We ran HSE06@PBE on a 2D sheet of tungsten disulfide (two layers, turned 180°, S over a hollow) and found that its theoretical Eg is 1.98 eV.
When Co₃SiGe (P3m1) (2 + 2 superlattice) is calculated with PBEsol, the formation energy is -0.29 eV/atom.
We ran r2SCAN+rVV10 on SiGeS₄ (Pccm) (1 + 1 superlattice) (remark: doubtful: it includes the strain energy of another functional's geometry) and found that its formation energy is -0.61 eV/atom.
We ran PBE on In₂Al₂P₂BiSb (Pc) (2 + 2 superlattice) and found that its formation energy is -0.10 eV/atom.
When bcc tantalum is calculated with PET-MAD-S 1.6 (machine-learned potential), the V/N is 18.1 Å3/atom. As measured, it has a volume of 18.06 Å³/atom (diffraction).
When Ag₂MnCoO₄ (P3̄m1) (1 + 1 superlattice) is calculated with PBEsol, the net magnetization is 0.28 Bohr magnetons per atom.
When silicon carbide (P6̄m2) is calculated with LAK (remark: doubtful), the hole effective mass (harmonic mean over directions) is 0.774 mₑ. In the lab, SiC (α, hexagonal, P63mc) shows a hole mass of 1 m_e.
When AlInGa2Sb4 (P3m1) (1 + 1 superlattice) is calculated with MACE-MPA-0 (machine-learned potential), the V/N is 31.3 Å3/atom.
When GaBIn₂P₄ (P4̄m2) (1 + 1 superlattice) is calculated with PBE, the formation energy is -0.06 eV/atom.
When MoWRu4Co2 (P-6m2) (1 + 1 superlattice) is calculated with MACE-MPA-0 (machine-learned potential), the incompressibility is 293 GPa.
We ran PBE+D3(BJ) on ZrSSe (P3m1) and found that its volumetric mass density is 4.849 g/cm3, its mean nearest-neighbour (NN) spacing is 2.598 angstrom, its unit cell dimension a is 3.686 angstrom, its unit-cell parameter c is 5.885 angstrom and its average distance from Zr to its 6 nearest neighbors is 2.622 angstrom.
When ZrSnS₄ (P3m1) is calculated with RPBE, the conduction-band effective mass is 0.58 mₑ.